Task: estimate the B3LYP result for a S dopant on an O site in ilmenite-type CaSnO3 (sublattice concentration 1/24).
Answer: computed widest gap near the Fermi level 4.426 eV and computed gap between filled and empty levels 4.426 eV
In experiments on undoped CaSnO3 (R-3), the band gap is 4.4 eV (powder, optical absorption).

Q: What does HSE06 hybrid DFT give for a neutral O vacancy (site 4 of 4) in NaNpCO5 [Pmn21] (32-atom cell) (remark: doubtful)?
A: The computed widest gap near the Fermi level is 3.680 eV.

Q: What does HSE06 hybrid DFT give for trigonal Hg1 S3 Te3 Zn5 [P3m1]?
A: The computed widest gap near the Fermi level is 0.309 eV and the computed gap between filled and empty levels is 0.309 eV.

Q: What does HSE06+D3(BJ) give for a Si dopant on an In site (site 3 of 3) in monoclinic In3 S1 Se2 [C2/m] (sublattice concentration 1/18)?
A: The computed widest gap near the Fermi level is 1.046 eV and the computed gap between filled and empty levels is 0.000 eV.

Task: estimate the TASK result for an I dopant on a Se site (site 3 of 3) in monoclinic Ba2 Cu2 Se5 U1 [C2/m] (sublattice concentration 1/15).
Answer: computed widest gap near the Fermi level 0.240 eV and computed gap between filled and empty levels 0.043 eV

Q: What does r2SCAN+D4 give for Cs3RbTe2 [P-4m2]?
A: The computed widest gap near the Fermi level is 2.145 eV and the computed gap between filled and empty levels is 2.145 eV.

Q: What does TM give for Cd6Se5Te [Pmm2]?
A: The computed widest gap near the Fermi level is 0.532 eV and the computed gap between filled and empty levels is 0.532 eV.

Task: estimate the rev-vdW-DF2 result for orthorhombic F7 Fr1 Tl2 [Cmmm].
Answer: computed widest gap near the Fermi level 1.984 eV and computed gap between filled and empty levels 1.984 eV

Q: What does DFT-LDA give for a neutral O vacancy (site 4 of 4) in monoclinic Nb1 O8 Sc2 Ta1 [P2] (24-atom supercell)?
A: The computed widest gap near the Fermi level is 2.785 eV and the computed gap between filled and empty levels is 0.640 eV.

Q: What does GW (G0W0@r2SCAN) give for a neutral F vacancy (site 4 of 4) in GaF3 [Cmcm] (24-atom cell)?
A: The computed widest gap near the Fermi level is 4.724 eV and the computed gap between filled and empty levels is 2.987 eV.
In the lab, undoped GaF3 (R-3c) shows a band gap of 9.8 eV.

Task: estimate the HSE06 hybrid DFT result for a Ge dopant on a Cu site in chalcopyrite CuAlTe2 (sublattice concentration 1/8).
Answer: computed widest gap near the Fermi level 1.184 eV and computed gap between filled and empty levels 0.000 eV
In the lab, undoped CuAlTe2 (I-42d) shows a band gap of 2.06 eV.

Task: estimate the B1WC result for cubic Be1 S4 Zn3 [P-43m].
Answer: computed widest gap near the Fermi level 3.859 eV and computed gap between filled and empty levels 3.859 eV

Q: What does HSE06 hybrid DFT give for a neutral F interstitial in K3GeSe3 [C2/m] (28-atom cell)?
A: The computed widest gap near the Fermi level is 1.803 eV, the computed gap between filled and empty levels is 0.855 eV, the net spin moment of the cell is 1 μB and the largest spin moment on one atom is 0.296 μB.

Q: What does HSE06 hybrid DFT give for a Cd dopant on an Y site in monoclinic C3 N6 Y2 [C2/m] (sublattice concentration 1/8)?
A: The computed widest gap near the Fermi level is 2.895 eV, the computed gap between filled and empty levels is 0.641 eV, the net spin moment of the cell is 1 μB and the largest spin moment on one atom is 0.219 μB.

Task: estimate the HSEsol result for a Ti dopant on an As site in a sheet of As1 In1 S3 (sublattice concentration 1/4) (remark: doubtful).
Answer: computed widest gap near the Fermi level 1.510 eV

Task: estimate the HSE06 hybrid DFT result for a K dopant on a Rb site in orthorhombic H3 O2 Rb1 [Cmc21] (sublattice concentration 1/6).
Answer: computed widest gap near the Fermi level 5.958 eV and computed gap between filled and empty levels 5.958 eV

Q: What does WC give for a neutral O vacancy (next to 1 Mo) in La2GeMoO8 [I-4] (24-atom cell)?
A: The computed widest gap near the Fermi level is 1.823 eV and the computed gap between filled and empty levels is 0.483 eV.

Task: estimate the HSE06 hybrid DFT result for a Bi dopant on a Te site in sulvanite-type Cu3TaTe4 (sublattice concentration 1/16) (remark: doubtful: the run may have ended in a false, metastable or unconverged electronic or spin state).
Answer: computed widest gap near the Fermi level 1.387 eV and computed gap between filled and empty levels 0.000 eV

Task: estimate the GGA-PBEsol result for rhombohedral Cs1 S2 Sc1 [R-3m].
Answer: computed widest gap near the Fermi level 1.474 eV and computed gap between filled and empty levels 1.474 eV

Q: What does HSE06 hybrid DFT give for a neutral Te interstitial in Cd8S6SeTe [R3m] (48-atom cell)?
A: The computed widest gap near the Fermi level is 0.920 eV and the computed gap between filled and empty levels is 0.920 eV.

Task: estimate the HSE06 hybrid DFT result for orthorhombic Ga1 I3 Na2 [Immm].
Answer: computed widest gap near the Fermi level 3.263 eV and computed gap between filled and empty levels 3.263 eV

Task: estimate the HISS result for a S dopant on a Se site (4-fold site) in orthorhombic Ba1 Se3 [Cmcm] (dopant: S, 4.17%).
Answer: computed widest gap near the Fermi level 1.550 eV and computed gap between filled and empty levels 1.550 eV
Measurements on undoped Ba1 Se3 (P-421m) find a band gap of 1.6 eV (powder, optical absorption edge).

Q: What does r2SCAN+rVV10 give for a Ni dopant on a Cu site in chalcopyrite-type CuPN2 (sublattice concentration 1/16)?
A: The computed widest gap near the Fermi level is 1.277 eV and the computed gap between filled and empty levels is 1.277 eV.

Task: estimate the DD-r2SCANH result for a P dopant on a S site in orthorhombic Al2 Ba1 S2 Se2 [Cccm] (sublattice concentration 1/8) (remark: doubtful).
Answer: computed widest gap near the Fermi level 2.292 eV